Simulation summary

Task: estimate the PET-MAD-S 1.6 (machine-learned potential) result for BaSrPdGa (R3m, rhombohedral) (remark: without LO-TO splitting).
Answer: top zone-centre optical mode 165 cm-1

Task: estimate the GGA-PBEsol result for CdCu2GeTeSe3 (Cm) (on the lattice of MgCu2GeTeSe3) (remark: without LO-TO splitting).
Answer: top zone-centre optical mode 257 cm-1

Q: What does GGA-PBEsol give for NiCu3Ag2 (P-3m1, trigonal) (+2% uniaxial strain along [0001]) (remark: without LO-TO splitting)?
A: The top zone-centre optical mode is 262 cm-1.

Q: What does HSE give for MgHg2Zn3S6 (P3m1, trigonal) (at 0.5 GPa) (remark: without LO-TO splitting)?
A: The top zone-centre optical mode is 390 cm-1.

Task: estimate the HSE result for Ru2Si (Fm-3m) (at 4 GPa) (remark: without LO-TO splitting).
Answer: top zone-centre optical mode 414 cm-1

Task: estimate the r²SCAN result for Ti2Cr (Cmcm, orthorhombic) (-1.2% uniaxial strain along [010]) (remark: without LO-TO splitting).
Answer: top zone-centre optical mode 285 cm-1

Task: estimate the LDA result for Ca2PtPd (Fm-3m, cubic) (remark: without LO-TO splitting).
Answer: top zone-centre optical mode 233 cm-1

Q: What does r²SCAN give for CeFeGe3 (I4mm, tetragonal) (at 7.5 GPa) (remark: without LO-TO splitting)?
A: The top zone-centre optical mode is 355 cm-1.

Task: estimate the GGA-PBEsol result for Cu2HgSnTe4 (I-42m) (remark: without LO-TO splitting).
Answer: top zone-centre optical mode 184 cm-1

Task: estimate the PET-OMat-S (machine-learned potential) result for MgCdGe2As4 (I-4, tetragonal) (at 3 GPa) (remark: without LO-TO splitting).
Answer: top zone-centre optical mode 304 cm-1

Q: What does HSE12s give for IrGe2 (Pnnm, orthorhombic) (remark: without LO-TO splitting)?
A: The top zone-centre optical mode is 281 cm-1.

Task: estimate the GGA-PBEsol result for Ca6Bi3IBr2 (C2/m, monoclinic) (remark: without LO-TO splitting).
Answer: top zone-centre optical mode 198 cm-1

Task: estimate the GGA-PBEsol result for LuAlWO6 (P312, trigonal) (remark: without LO-TO splitting).
Answer: top zone-centre optical mode 810 cm-1

Task: estimate the SOGGA result for BSi2As (I-42d, tetragonal) (-0.75% biaxial strain in the (001) plane) (remark: without LO-TO splitting).
Answer: top zone-centre optical mode 765 cm-1

Q: What does r²SCAN give for Ba2AgCuTe2F2 (P-4m2, tetragonal) (at 1 GPa) (remark: without LO-TO splitting)?
A: The top zone-centre optical mode is 250 cm-1.

Task: estimate the GGA-PBEsol result for CdZn3S3Se (Pmm2, orthorhombic) (remark: without LO-TO splitting).
Answer: top zone-centre optical mode 317 cm-1

Q: What does r²SCAN give for Rh2PtSn (P4/mmm) (remark: without LO-TO splitting)?
A: The top zone-centre optical mode is 215 cm-1.

Task: estimate the B3LYP result for NiAs-type baria (remark: without LO-TO splitting).
Answer: top zone-centre optical mode 426 cm-1
Measurements on BaO (Fm-3m) find a highest zone-centre phonon of 146 cm⁻¹ (infrared TO mode).

Q: What does HSE give for BeHg3S4 (I-42m) (remark: without LO-TO splitting)?
A: The top zone-centre optical mode is 494 cm-1.

Q: What does GGA-PBEsol give for Lu2O2Te (P-3m1, trigonal) (-0.5% biaxial strain in the (10-10) plane) (remark: without LO-TO splitting)?
A: The top zone-centre optical mode is 469 cm-1.

Task: estimate the GGA-PBEsol result for β-silver aluminium oxide (+3% uniaxial strain along [001]) (remark: without LO-TO splitting).
Answer: top zone-centre optical mode 822 cm-1
Experiment gives unstrained AgAlO2 (3-layer polytype, R-3m) a highest zone-centre phonon of 711 cm⁻¹ (powder, Raman).

Task: estimate the r²SCAN result for AlB4P3As2 (R3m) (remark: without LO-TO splitting).
Answer: top zone-centre optical mode 769 cm-1

Q: What does r²SCAN give for Si6CSn2Ge3 (C2, monoclinic) (-0.8% biaxial strain in the (001) plane) (remark: without LO-TO splitting)?
A: The top zone-centre optical mode is 664 cm-1.

Task: estimate the GGA-PBEsol result for Y2TeS (P63/mmc) (remark: without LO-TO splitting).
Answer: top zone-centre optical mode 322 cm-1